First-principles data

monoclinic Ca2Ni3O8 in C2/m, #12, face: (1 0 0) by r²SCAN+U, with faces that a learned potential relaxed and DFT didn't → formation energy of a 5 nm particle, from slabs that a learned potential relaxed and DFT didn't -1.476 eV per atom
orthorhombic SrCaGe in Pnma, #62 by the study of doping limits (r²SCAN, against HSE06's band edges) → n-type doping limit below the conduction-band bottom -0.627 eV, p-type doping limit above the valence-band top -0.44 eV
tetragonal CdAs2(110) in I4_122, #98 by HSE06, as a correction to r²SCAN+rVV10 (remark: about 0.7 eV more on a face of like energy) → ionisation energy by HSE06 4.51 eV, electron affinity by HSE06 at the most stable face 3.58 eV
Ag18NiN6Se5O18 in P3 by HSE06 → computed band gap 1.0 eV
Gd2ZrN3 in P-3m1 by r2SCAN (remark: the magnetic order is undecided) → largest atomic moment 6.91 μB, magnetisation 0.00 T, size of the spin polarisation at Fermi level 0.00 %, lead of parallel spins over the best other order -1 meV per magnetic atom
tetragonal BaAl2Si2(105) in I4/mmm, #139 by r2SCAN → surface energy 0.7 J/m2
CuNiPdO4 in Imma by r2SCAN → shear modulus 47 GPa, Young's modulus 129 GPa
cubic ZrCu4Ag in F-43m, #216 by r²SCAN+rVV10 → net magnetic moment 0.0 μB/atom
D03 Fe3Si by r2SCAN → largest atomic moment 2.65 μB, magnetisation 1.72 T, size of the spin polarisation at Fermi level 40 %, lead of parallel spins over the best other order 80 meV per magnetic atom; vs measured: ordered moment 2.3 μB (D03, for Fe, B site, approximate, neutron diffraction), saturation magnetisation 1.24 T
tetragonal SrPd2Zn2 in I4/mmm, #139 by r²SCAN+rVV10 → density 7.31 g/cm³, energy above competing phases 58 meV/atom, cohesive energy 3.38 eV/atom, states at Fermi level 0.30 per eV per atom
triclinic AgCdF6 in P-1, #2 by r²SCAN+rVV10 → largest atomic moment 0.39 μB, magnetisation 0.00 T, lead of parallel spins over the best other order -2 meV per magnetic atom
monoclinic In3Mo15S19 in P2_1/m, #11 by r2SCAN → bulk modulus 47 GPa
YSbSe3 in P21/m by TASK → computed excess of the least direct gap over the band gap in TASK 0.38 eV
orthorhombic La2Pd4Ga3(150) in Cmce, #64 by r2SCAN → work function 3.4 eV
galena (PbS) by HSE06 → computed band gap 0.8 eV; vs measured: band gap 0.4 eV (galena)
orthorhombic PtCu24Al7 in Imm2, #44 by r2SCAN → bulk modulus 157 GPa
orthorhombic Er6CoTe2 in Amm2, #38 by PBEsol → density 9.98 g/cm³, energy above competing phases -15 meV/atom, states at Fermi level 1.05 per eV per atom
tetragonal Ti5In2Al in I4/mmm, #139 by r2SCAN → formation energy -0.3 eV/atom
monoclinic Y4Fe3Al16 in Pm, #6 by r2SCAN → bulk modulus 86 GPa
orthorhombic MgAl2SiN4 in Pmn2_1, #31 by r²SCAN+rVV10 → shear modulus 122 GPa, Young's modulus 305 GPa
ErNiAl2 in Cmcm by r2SCAN → density 6.75 g/cm³, energy above competing phases -35 meV/atom, states at Fermi level 0.39 per eV per atom
CoCu3Al4 in Im-3m by r2SCAN → spin polarisation of the current, negative for the minority spin 0.00 %, lowest plasma frequency of any direction 5.81 eV, highest plasma frequency of any direction 5.81 eV, resistivity times mean free path 11.6 10⁻¹⁶ Ω m², resistivity times mean free path, along the best axis 11.6 10⁻¹⁶ Ω m², resistivity times mean free path, along the worst axis 11.6 10⁻¹⁶ Ω m²
rhombohedral Ca3ScCrO6 in R-3c, #167 by r2SCAN → shear modulus 78 GPa, Young's modulus 195 GPa
Na4(AsO4)(OH) in Pnma, (100) surface by band alignment in G0W0 (on r²SCAN's bands) (remark: about 1.2 eV less on a face of like energy) → ionisation energy by G0W0 at the most stable face 8.92 eV, electron affinity by G0W0 1.51 eV
BaAg3Al5 in Cmcm by r2SCAN → net magnetic moment 0.0 μB/atom
tetragonal Sc4CuAg2 in I4/mmm, #139 by r2SCAN → largest atomic moment 0.37 μB, magnetisation 0.11 T, size of the spin polarisation at Fermi level 14 %, lead of parallel spins over the best other order 5 meV per magnetic atom
CeNi(BO3)2 in R-3, wavelength: 589 by HSE06 with independent particles, at long wavelengths → long-wave refractive index by independent particles on HSE06's bands 1.96, long-wave birefringence by independent particles on HSE06's bands 0.068
orthorhombic GaCrSe3 in Pnma, #62 by r2SCAN → net magnetic moment 0.0 μB/atom
K16Na16SnO3(TeO3)15 in P3 by HSE06 → computed band gap 4.0 eV
Zr3CuN in Cmcm, (010) surface by r2SCAN → surface energy 2.0 J/m2
Na2Mn3O7 in P-1 by r²SCAN+U → volume 11 Å³/atom; vs measured: volume 11.43 Å³/atom (diffraction)
orthorhombic Ca3Ag3Zn8 in Immm, #71, compare: mixture by BEEF-vdW against the same mixture relaxed again (remark: relaxed again to a volume 10% larger than its try's) → energy in BEEF-vdW above the mixture of its competing phases -4 meV per atom